With r2SCAN+rVV10, we obtain for ScCu2 in I4/mmm a mean atomic volume of 14.7 Å^3/atom.

Calculations on Sc2Co in I4/mcm with DFT (PBE) yield a mean atomic volume of 18.6 Å^3/atom. In the lab, Sc2Co (I4/mcm) shows a volume of 19.04 Å³/atom (diffraction).

With r2SCAN+D4, we obtain for orthorhombic KIn(TeO3)2 in Pnma, #62 a mean atomic volume of 15.9 Å^3/atom. Measurements on it find a volume of 16.01 Å³/atom (298 K, diffraction).

Calculations on orthorhombic CeRhAs in Pnma, #62 with RPBE yield a mean atomic volume of 20.8 Å^3/atom. As measured, CeRhAs (Pnma) has a volume of 19.92 Å³/atom (diffraction).